[PET-OMAD-S+D3(BJ) (machine-learned potential)] C4Te6 in P21/c: wavenumber of the lowest-lying optical phonon at the Brillouin zone centre (negative if imaginary) = 30.80 cm^-1
[r2SCAN] scheelite SrWO4, -3.6% (110) biaxial strain: volume = 14.1 Å^3/atom
[mBEEF] C6H3F3 in C2/c: m_e* = 3.25 m₀
[r2SCAN+D3(BJ)] C14H14Cl2HgN2O in P-1: volume = 10.9 Å^3/atom [expt.: volume 11.55 Å³/atom (293 K, diffraction)]